Compound & Space group & Functional & Remark & Result & expt. \\
\hline
Zn4P6ON12 & I-43m & hybrid DFT (HSE06) & - & high-frequency dielectric constant 3.95; refractive index 1.99; birefringence 0.000; optical reflectivity at photon energies below Eg 0.109; clamped-ion polarisability 30.6 Å³ per formula unit & - \\
AgZn(SO4)2 & C2/m & hybrid DFT (HSE06) & - & high-frequency dielectric constant 3.64; refractive index 1.91; birefringence 0.354; optical reflectivity at photon energies below Eg 0.097; clamped-ion polarisability 16.4 Å³ per formula unit & - \\
berlinite-type boron phosphate & - & hybrid DFT (HSE06) & - & high-frequency dielectric constant 2.65; refractive index 1.63; birefringence 0.015; optical reflectivity at photon energies below Eg 0.057; clamped-ion polarisability 4.87 Å³ per formula unit & refractive index 1.642 (quartz type, at 589 nm, mean index); BPO4 (I-4): size of the birefringence 0.0056 (at 589 nm); BPO4 (tetragonal I-4): electronic permittivity 2.7 (single crystal, in the basal plane, 300 K, FTIR reflectivity) \\
LaSc(AsO4)2 & P-3m1 & DFT (r2SCAN) & has imaginary modes & high-frequency dielectric constant 3.35; refractive index 1.83; birefringence 0.020; optical reflectivity at photon energies below Eg 0.086; clamped-ion polarisability 18.4 Å³ per formula unit; highest polar LO phonon frequency 958 1/cm & - \\
LuBi2O4I & P4/mmm & DFT (r2SCAN) & - & high-frequency dielectric constant 5.96; lattice contribution to the static dielectric constant 18.3; refractive index 2.44; birefringence 0.158; optical reflectivity at photon energies below Eg 0.175; clamped-ion polarisability 21.6 Å³ per formula unit & - \\
Ca3GeSe4 & Pmm2 & hybrid DFT (HSE06) & - & high-frequency dielectric constant 7.41; refractive index 2.72; birefringence 0.360; optical reflectivity at photon energies below Eg 0.214; clamped-ion polarisability 32.8 Å³ per formula unit & - \\
Zn2SiS4 & I-42m & hybrid DFT (HSE06) & - & high-frequency dielectric constant 4.90; refractive index 2.21; birefringence 0.017; optical reflectivity at photon energies below Eg 0.143; clamped-ion polarisability 19.5 Å³ per formula unit & - \\
O3-NaVS2 & - & hybrid DFT (HSE06) & - & high-frequency dielectric constant 6.47; refractive index 2.54; birefringence 0.639; optical reflectivity at photon energies below Eg 0.190; clamped-ion polarisability 11.2 Å³ per formula unit & - \\
Ag3VS4 & P-43m & hybrid DFT (HSE06) & - & high-frequency dielectric constant 4.85; refractive index 2.20; birefringence 0.000; optical reflectivity at photon energies below Eg 0.141; clamped-ion polarisability 27.9 Å³ per formula unit & - \\
Sr3GeSe4 & Pmn21 & hybrid DFT (HSE06) & - & high-frequency dielectric constant 5.68; refractive index 2.38; birefringence 0.091; optical reflectivity at photon energies below Eg 0.167; clamped-ion polarisability 34.2 Å³ per formula unit & - \\
SnW(PO4)2 & C2/m & r2SCAN+U and HSE06 & has imaginary modes & high-frequency dielectric constant 3.59; refractive index 1.89; birefringence 0.086; optical reflectivity at photon energies below Eg 0.095; clamped-ion polarisability 17.7 Å³ per formula unit; highest polar LO phonon frequency 1173 1/cm & - \\
LuWO4 & I41/a & r2SCAN+U and HSE06 & has imaginary modes & high-frequency dielectric constant 4.55; refractive index 2.13; birefringence 0.014; optical reflectivity at photon energies below Eg 0.131; clamped-ion polarisability 9.30 Å³ per formula unit; highest polar LO phonon frequency 819 1/cm & - \\